Computed values

Calculations on Sr2ScTaO6 [P21/c] with DFT (r2SCAN) yield a bulk modulus of 165 GPa.

Calculations on Ni24OsRu3Zn4 [Amm2, #38] with DFT (r2SCAN) yield a bulk modulus of 204 GPa.

Calculations on LaB3O6 [R-3c] with r²SCAN+rVV10 yield a formation energy of -2.9 eV per atom.

Calculations on the (103) surface of Zr5Ge3O16 [I-4] with DFT (r2SCAN) yield a surface energy of 1.4 J/m².

Calculations on Ga2MnO4 [P4122, #91] with r²SCAN+U yield a volume of 11 Å³ per atom.

With DD-r²SCANH with spin-orbit coupling, we obtain for F3H3Hg2O2 [P21, #4] a calculated band gap of 4.5 eV.

Calculations on Bi3NaO8 [C2/m, #12] with HSE06 with spin-orbit coupling yield a calculated band gap of 0.9 eV.

Calculations on CoIr2Mo(010) [Cmcm, #63] with DFT (r2SCAN) yield an adsorption energy of whole H2O in r2SCAN of -0.47 eV.

With hybrid DFT (HSE06), we obtain for Ge3NaP3 [Pnma, #62] a calculated band gap of 0.6 eV. Experimentally, Ge3NaP3 (Pmc21) has an optical gap of 2.06 eV (at an unstated temperature, by diffuse reflectance).

Calculations on Ca2Sb2O7 [Imma] with hybrid DFT (HSE06) yield a calculated band gap of 3.8 eV. As measured, Ca2Sb2O7 (Imma) has a band gap of 3.6 eV (powder).

Calculations on WO(PO4)F [P-1] with HSE06+D3 yield a formation energy of -2.2 eV per atom.

Calculations on monoclinic BaBiO3 [C2/m, #12] with hybrid DFT (HSE06) yield a volume of 16 Å³ per atom. When it is measured, the volume is 16.35 Å³/atom (diffraction).

With r²SCAN+rVV10, we obtain for Bi8GdGe7SbTe19(101) [Cm, #8] (remark: perhaps lowered by a distortion) a surface energy of 0.4 J/m².

With DFT (r2SCAN), we obtain for LiY6Al3Se14 [P3] a density of 5.06 g/cm³, an energy above competing phases of 32 meV/atom and a cohesive energy of 4.78 eV/atom.

Calculations on the (010) surface of TlO(OH) [Cmc21] with r²SCAN+rVV10 yield a surface energy of 0.4 J/m².

Calculations on AlFe3Sc2 [P63/mmc, #194] with DFT (r2SCAN) yield a mean energy of a set of vacancies of 2.46 eV.

Calculations on STi3 [P4/nmm, #129] with DFT (PBEsol) yield a bulk modulus of 118 GPa.

Calculations on CuIn6Rh5 [Pmmn, #59] with hybrid DFT (HSE06) yield a calculated band gap of 0.0 eV.

Calculations on BaCa6O17P4 [R-3m, #166] with DFT (r2SCAN) yield a density of 3.54 g/cm³, an energy above competing phases of -22 meV/atom and a cohesive energy of 5.88 eV/atom.

With DFT (r2SCAN), we obtain for C3N2Zr8 [C2/m, #12] a formation energy of -1.1 eV per atom.

Calculations on GaInN2 [Pmc21, #26] with r²SCAN+rVV10 yield a density of 6.66 g/cm³, an energy above competing phases of 31 meV/atom and a cohesive energy of 4.22 eV/atom.

Calculations on O3Y2 [Pbcn, #60] with DFT (r2SCAN) yield a formation energy of -3.8 eV per atom. Experiment gives O3Y2 (cubic, Ia-3) a formation enthalpy of -455.4 kcal/mol (298 K).

Calculations on BaHfTe3 [Pnma, #62] with DFT (r2SCAN) yield a volume of 34 Å³ per atom.

Calculations on C3ScTa3(001) [Cmcm, #63] with DFT (PBEsol) yield a surface energy of 2.0 J/m².

Calculations on KLa12MoO24Sn2 [R-3, #148] with DFT (r2SCAN) (remark: the magnetic order is undecided) yield a magnetic moment of 0.1 μB per atom.

Calculations on Sr2BeTiO5 [Imma] (ion: Cu, by: interstitial, directions: 1) with r²SCAN (on a learned potential's structures, which DFT didn't relax again where its forces were small, with any size correction from that potential's own relaxations) yield a migration barrier for interstitial Cu along the easiest path of 0.9 eV.

Calculations on CsRb3V4F12 [Im-3m] with r²SCAN+U yield a bulk modulus of 74 GPa.

Calculations on Ga17N18Zn [Cm, #8] with DFT (r2SCAN) (remark: the magnetic order is undecided) yield a magnetic moment of 0.0 μB per atom.

With B3LYP, we obtain for CdZnO2 [P3m1] a calculated band gap of 1.8 eV.

With DFT (r2SCAN), we obtain for LaMoN3 [Pna21, #33] a shear modulus of 69 GPa and a Young's modulus of 181 GPa.

With evGW0, we obtain for Mg3ZnO4 [Pm-3m] a calculated band gap of 5.5 eV.

With DFT (r2SCAN), we obtain for B2O5Si [P212121, #19] a bulk modulus of 158 GPa.